DFT-r2SCAN run on LiCaSb (space group P-62m) finished: calculated smallest direct gap = 1.30 eV
optB86b-vdW run on HfH2Br2 (space group P-4m2, #115) finished: calculated smallest direct gap = 2.81 eV
DFT-HSE06 run on NaRhS2 (space group R-3m, #166) finished: calculated smallest direct gap = 2.25 eV
DFT-HSE06 run on Mg2ScTaO6 (space group R3) finished: calculated smallest direct gap = 6.26 eV
DFT-HSE06 run on LiNO3·H2O (space group Imm2) finished: calculated smallest direct gap = 5.13 eV
DFT-HSE06 run on PbO (space group P4/nmm, #129) finished: calculated smallest direct gap = 2.97 eV, bandgap calculated with spin–orbit coupling (SOC) = 2.19 eV [expt.: smallest direct gap 2.84 eV (300 K, optical absorption), band gap 1.9 eV (tetragonal, indirect)]
DFT-HSE06 run on Na2Zr(O2)3 (space group P-62m, #189) finished: calculated smallest direct gap = 3.77 eV
DFT-HSE06 run on chalcopyrite ZnGeP2 finished: calculated smallest direct gap = 2.02 eV [expt.: smallest direct gap 2.39 eV (300 K, reflectance spectra)]
DFT-HSE06 run on RbLiGeF6 (space group F-43m, #216) finished: calculated smallest direct gap = 8.59 eV
DFT-HSE06 run on ordered In0.5Ga0.5S (space group R3m, #160) finished: calculated smallest direct gap = 1.86 eV
DFT-HSE06 run on Cs3AuGe4 (space group Pmmn, #59) finished: calculated smallest direct gap = 1.45 eV
DFT-HSE06 run on ZnGeTe2 (space group P3m1) finished: calculated smallest direct gap = 1.94 eV
DFT-HSE06 run on CaC2O2N2 (space group R32) finished: calculated smallest direct gap = 5.43 eV, density = 2.60 g/cm³
DFT-HSE06 run on KTeSe (space group I-42d, #122) finished: calculated smallest direct gap = 1.59 eV
DFT-HSE06 run on IrBrCl2 (space group C2/m, #12) finished: calculated smallest direct gap = 3.04 eV
DFT-HSE06 run on TiO(SeO4) (space group P21/c, #14) finished: calculated smallest direct gap = 5.13 eV